How well do first-principles methods describe matlockite-type SrClF?

### Bulk modulus
| source | value | notes |
|---|---|---|
| lab | 61 GPa | - |
| lab | 53.7 GPa | - |
| PBE0 | 50.5 GPa | calculated |
| vdW-DF-cx | 53.7 GPa | calculated |
| revPBE | 39.8 GPa | calculated |
| vdW-DF3-opt2 | 55.9 GPa | calculated |
| PBE | 46.97 GPa | calculated |
| rVV10 | 55.2 GPa | calculated |
| revTPSS | 50.7 GPa | calculated |
| r2SCAN | 54 GPa | calculated |
| MS2 | 54.6 GPa | calculated |
| HSE06 | 49.9 GPa | calculated |
| PBE+D3 | 51.9 GPa | calculated |
| optB88-vdW | 54.8 GPa | calculated |
| PBEsol | 54.43 GPa | calculated |
| LDA | 63.9 GPa | calculated |

### C44
| source | value | notes |
|---|---|---|
| lab | 28.7 GPa | ultrasonic and Brillouin scattering |
| revPBE+D3 | 25.7 GPa | calculated |
| vdW-DF-cx | 29.2 GPa | calculated |
| r²SCAN+D3 | 31.1 GPa | calculated |
| HSE06 | 26.3 GPa | calculated |
| PBE+D3 | 26.9 GPa | calculated |
| r²SCAN+rVV10 | 31.6 GPa | calculated |
| revPBE | 19.9 GPa | calculated |
| PBE0 | 26.7 GPa | calculated |
| r²SCAN0 | 30.6 GPa | calculated |
| PBEsol | 28 GPa | calculated |
| r2SCAN | 29.7 GPa | calculated |
| B3LYP | 24.4 GPa | calculated |
| PBE | 23.78 GPa | calculated |
| LDA | 32.5 GPa | calculated |

### Lattice constant c
| source | value | notes |
|---|---|---|
| lab | 6.958 Å | - |
| PBEsol | 6.916 Å | calculated |
| LAK | 6.998 Å | calculated |
| PBE | 7.056 Å | calculated |
| LDA | 6.8 Å | calculated |
| BLYP | 7.169 Å | calculated |
| r²SCAN+D3 | 6.944 Å | calculated |
| rVV10 | 6.999 Å | calculated |
| revPBE+D3 | 7.011 Å | calculated |
| r2SCAN | 6.981 Å | calculated |
| HSE06 | 7.008 Å | calculated |
| revTPSS | 6.985 Å | calculated |
| vdW-DF3-opt2 | 6.94 Å | calculated |
| r²SCAN+rVV10 | 6.935 Å | calculated |
| PBE0 | 7.001 Å | calculated |

### Volume
| source | value | notes |
|---|---|---|
| lab | 19.74 Å³/atom | diffraction |
| PBEsol | 19.28 Å³/atom | calculated |
| vdW-DF-C09 | 18.99 Å³/atom | calculated |
| PBE0 | 19.96 Å³/atom | calculated |
| revPBE | 21.39 Å³/atom | calculated |
| r2SCAN | 19.78 Å³/atom | calculated |
| LDA | 18.35 Å³/atom | calculated |
| HSEsol | 19.14 Å³/atom | calculated |
| r²SCAN0 | 19.6 Å³/atom | calculated |
| HSE06 | 20.01 Å³/atom | calculated |
| BLYP | 21.25 Å³/atom | calculated |
| RPBE | 21.73 Å³/atom | calculated |
| PBE | 20.41 Å³/atom | calculated |
| r²SCAN+D3 | 19.49 Å³/atom | calculated |
| r²SCANh | 19.72 Å³/atom | calculated |

### Static dielectric constant
| source | value | notes |
|---|---|---|
| lab | 7 | along c |
| r2SCAN | 8.1 | calculated |
| r²SCAN+D3(BJ) | 7.811 | calculated |
| PBEsol | 8.621 | calculated |
| PBE | 9.959 | calculated |

### Melting point
| source | value | notes |
|---|---|---|
| lab | 1235 K | PbFCl type |
| lab | 960 °C, or 1233 K | - |
| r2SCAN | 1128 K | calculated |